Simulation summary

C54 TiSi2 (Fddd) by TM -> volume 14 Å3/atom; vs observed: volume = 14.14 Å³/atom (diffraction)